DFT results

## Hf2GaSi (P21/m), (011) facet
r2SCAN meta-GGA results
surface energy σ: 2.0 J/m^2

## Tl2HfS3 (P21/m), (10-3) facet
r2SCAN meta-GGA results
surface energy σ: 0.1 J/m^2

## NaIn8 (I4/mmm), (001) facet
r2SCAN meta-GGA results
work function Φ: 3.8 eV

## MgCN2 (R-3m)
an optimally tuned hybrid results
calculated energy band gap: 6.5 eV

## LiBeN (P21/c)
r2SCAN meta-GGA results
shear elastic modulus: 71 GPa
E-modulus: 171 GPa

## Sr3Zr2O7 (Ccce)
r2SCAN meta-GGA results
magnetic moment: 0.0 μB/atom

## Ti5SnSb2 (I4/mcm)
r2SCAN+DMFT at 600 K with a fixed double counting, paramagnetic results
DMFT bandgap Eg in the PM phase: 0.0 eV
m*/m_band (DMFT): 1.25
Sommerfeld coefficient γ per formula unit from DMFT: 23.7 mJ/(mol K²)
max. local √⟨m_z²⟩ (DMFT): 1.65 μ_B
largest long-time local moment (z component, paramagnetic DMFT): 0.23 μ_B

## Ti2V2O7 (C2/m)
r2SCAN+U results
mass density: 3.86 g cm⁻³
formation energy ΔEcp relative to the most competing phases: 89 meV atom⁻¹

## Co2C (Pnnm)
the RPA on a reaction (on r2SCAN's orbitals) results
energy released on reaction with solid S (RPA): 1.14 eV per S atom

## CaFe2O4-type BaLa2O4
HSE06 hybrid DFT results
calculated minimum direct band gap: 4.66 eV
mass density: 6.36 g cm⁻³
formation energy ΔEcp relative to the most competing phases: 3 meV atom⁻¹

## BaGdZn2Ge2 (P63/mmc), (0001) facet
r2SCAN meta-GGA results
work function Φ: 1.9 eV

## YMoFe11 (Imm2), (110) facet
r2SCAN meta-GGA results
surface energy σ: 2.3 J/m^2

## zircon-type LuVO4 (I41/amd)
r2SCAN meta-GGA results
shear elastic modulus: 58 GPa
E-modulus: 155 GPa

## KSnO2 (P-1)
HSE06 hybrid DFT results
calculated minimum direct band gap: 3.82 eV

## rhombohedral Al4C3
HSE06 hybrid DFT results
calculated minimum direct band gap: 2.89 eV

## TmCoCl (P-3m1), start: r²SCAN
G0W0 from r2SCAN results
G0W0 quasiparticle lifetime of electrons 2 eV above the Fermi level: 4.9 fs
inelastic mean free path (IMFP) of 2 eV electrons from G₀W₀: 1.2 nm
inelastic lifetime τ of 2 eV holes in the G0W0 approximation: 7.8 fs
hot-hole inelastic mean free path λh at 2 eV from one-shot GW: 1.0 nm
inelastic mean free path (IMFP) of 5 eV electrons from G₀W₀: 0.6 nm
majority-to-minority spin ratio of the inelastic mean free path of 2 eV electrons in the G₀W₀ approximation: 1.5

## TiFeSb (F-43m), (110) surface
r2SCAN meta-GGA results
surface energy σ: 1.5 J/m^2

## Sr4OCl6 (P63mc)
HSE06 hybrid DFT results
calculated minimum direct band gap: 6.19 eV

## SrRh6As4 (P-6m2)
r2SCAN meta-GGA results
enthalpy of formation: -0.7 eV per atom

## MgHfF6 (Fm-3m), element: Mg, temperature: 900, vacancies: 2
PET-MAD, by classical dynamics results
remark: an upper limit
base-10 logarithm of the magnesium tracer diffusivity D* (or its upper bound) at 900 K and 2% vacancies on the Mg sublattice, by MD using a universal MLIP: -7.57 cm²/s
log10 partial ionic conductivity of magnesium at 900 K with 2% of Mg sites unoccupied (MD with a universal ML force field, value or upper bound): -2.76 S/cm

## Sr2ZnTeO6 (C2/m)
HSE06 hybrid DFT results
calculated energy band gap: 3.5 eV
experimental value: band gap 4.14 eV (powder, 298 K, diffuse reflectance)

## AgInI4 (I-4), (100) facet
r2SCAN+rVV10 results
ionization potential (IP): 6.5 eV

## CaSnTe2 (R-3m)
r2SCAN+rVV10 results
magnetic moment: 0.0 μB/atom

## Zr3Pd4Bi4 (I-42m)
the RPA on the bulk modulus (on r2SCAN's orbitals) results
bulk modulus in the random-phase approximation: 111.2 GPa

## Mg8V5O16 (P1)
r2SCAN+U results
remark: the magnetic order is undecided
magnetic moment: 0.0 μB/atom

## Rb2Mn3S4 (Ibam)
r2SCAN meta-GGA results
bulk elastic modulus: 30 GPa

## cubic Laves phase ZrIr2
r2SCAN meta-GGA results
mass density: 15.69 g cm⁻³
formation energy ΔEcp relative to the most competing phases: 117 meV atom⁻¹
E_coh: 7.39 eV per atom
electronic DOS g(EF): 0.88 per eV per atom

## Ru3Al2Si (Cmmm)
r2SCAN meta-GGA results
bulk elastic modulus: 242 GPa

## HfSnO4 (Cmmm), (110) facet
r2SCAN meta-GGA results
surface energy σ: 1.4 J/m^2

## MgVO3 (Cmcm)
r2SCAN, quasi-harmonic to first order results
average linear CTE at 300 K (r2SCAN): 1.5 10⁻⁶/K
r²SCAN mean coefficient of linear thermal expansion (CLTE) between 300 and 1000 K: 3.2 10⁻⁶/K
r2SCAN Grüneisen parameter γ at 300 K: 0.24
(∂P/∂T)_V at 300 K (r2SCAN): 0.51 MPa/K
αa (300 K, r2SCAN): 4.5 10⁻⁶/K
αb (300 K, r2SCAN): -3.3 10⁻⁶/K

## VTcGa (P4/mmm)
r2SCAN meta-GGA results
magnetic moment: 0.0 μB/atom

## PtGeSe (Pca21)
HSEsol results
magnetic moment: 0.0 μB/atom